Simulation summary

LiF in Fm-3m by DFT (PBE) => atomic volume 8.5 Å3/atom; vs measured: volume = 8.17 Å³/atom (diffraction)
In4AlP5 in Cm, -2.25% uniaxial strain along [010] by PET-MAD-S 1.6 (machine-learned potential) => atomic volume 24.3 Å3/atom
wurtzite indium nitride by PBE+D3 => atomic volume 15.7 Å3/atom; vs measured: volume = 15.39 Å³/atom (diffraction)
monoclinic ordered NbVW0.5Mo0.5 in C2/m by DFT (PBE) => atomic volume 16.3 Å3/atom
orthorhombic scandium niobate in Pmn21, ε_[001] = -1%, uniaxial by PET-OMat-S (machine-learned potential) => atomic volume 11.9 Å3/atom
D019 Ti3Ga in P63/mmc, ε_[11-20] = +1.5%, uniaxial by DFT (PBEsol) => atomic volume 15.8 Å3/atom; vs measured: unstrained Ti3Ga (P63/mmc): volume = 16.54 Å³/atom (diffraction)
SnGeO4 in P2/c, +1% biaxial strain in the (001) plane by PET-MAD-S 1.6 (machine-learned potential) => atomic volume 10.6 Å3/atom
trigonal PbGeCSi in P3m1, -3.6% (0001) biaxial strain by PET-OMAD-S (machine-learned potential) => atomic volume 18.7 Å3/atom
tetragonal ordered SnS0.2Te0.8 in I4/mmm, ε_[001] = +1.5%, uniaxial by PET-OMAD-S (machine-learned potential) => atomic volume 30.0 Å3/atom
monoclinic ZrTa5C6 (zirconium tantalum carbide) in C2/m by r2SCAN meta-GGA => atomic volume 11.4 Å3/atom
CdZn3O4 in Pm by DFT (PBE) => atomic volume 13.4 Å3/atom
orthorhombic ordered W0.25Mo0.75S2 in Imm2, +1.2% (010) biaxial strain by PBE+D3(BJ) => atomic volume 17.7 Å3/atom
orthorhombic ordered Sn0.3Ge0.3Si0.4 in Imm2 by GFN1-xTB (tight binding) => atomic volume 25.6 Å3/atom
tetragonal Pb2HfRuO6 (lead hafnium ruthenium oxide) in P4mm, pressure: 10 GPa by SevenNet-0 (machine-learned potential) => atomic volume 13.0 Å3/atom
tetragonal sodium antimonate in P4/mbm by DFT (PBEsol) => atomic volume 11.7 Å3/atom; vs measured: NaSbO3 (R-3): volume = 12.92 Å³/atom (diffraction)
tetragonal ScIrSi3 (scandium iridium silicide) in I4mm, ε_[110] = +3%, uniaxial by DFT (PBEsol) => atomic volume 16.3 Å3/atom